1. ilmenite-type zinc tin trioxide, (10-11)-oriented surface, 13.1 Å thick layer: HISS calculated energy band gap 3.91 eV; vs experiment: bulk ZnSnO3 (R-3): band gap = 3.7 eV (powder, optical absorption)
2. tetragonal NiAg2Zn5 [I4/mmm], (100)-oriented surface, 10.0 Å thick layer: HSE06 hybrid DFT calculated energy band gap 0.00 eV
3. tetragonal BaLaFeO4 [I4mm], (100)-oriented surface, 3.8 Å thick layer: HISS calculated energy band gap 4.50 eV
4. Cu2InAlS3Se [P1]: HSE06 hybrid DFT calculated energy band gap 1.98 eV
5. LaPtRhGe2, (100) film, about 8 Å thick (on the ordered crystal's own axes): r2SCAN meta-GGA calculated energy band gap 0.00 eV
6. tetragonal SrPdSb [I41md], (100)-oriented surface, 9.0 Å thick layer: r2SCAN meta-GGA calculated energy band gap 0.00 eV
7. orthorhombic YbNi2P2 [Fmmm]: HISS calculated energy band gap 0.00 eV
8. Sc5CN4 [I4/m], (100) surface, 10.7 Å film: r2SCAN meta-GGA calculated energy band gap 0.00 eV
9. TiPt2, (010) film, about 8 Å thick, with Pd for the outermost Pt: HSE06 hybrid DFT calculated energy band gap 0.00 eV
10. Ti2Si [P-62m], (10-10) surface, 17.7 Å film: HSE06 hybrid DFT calculated energy band gap 0.00 eV
11. Si2C [I-4m2], (100) surface, 8.1 Å film: r2SCAN meta-GGA calculated energy band gap 0.00 eV
12. LaYInGa, (110) thin film, thickness t ≈ 8 Å: HISS+SOC calculated energy band gap 0.00 eV
13. monoclinic Ta3WSe8 [Cm]: HSE06+D3(BJ) calculated energy band gap 0.00 eV
14. trigonal V4Au2CN [P-3m1], (10-10)-oriented surface, 12.6 Å thick layer: HSE06 hybrid DFT calculated energy band gap 0.00 eV
15. Ba2Au5Ga, (100) thin film, ≈10-Å-thick layer, indices in the ordered crystal's lattice basis: r2SCAN meta-GGA calculated energy band gap 0.00 eV
16. trigonal BaCaAg2Zn2 [P-3m1], (11-20)-oriented surface, 9.3 Å thick layer: HSE06 hybrid DFT calculated energy band gap 0.00 eV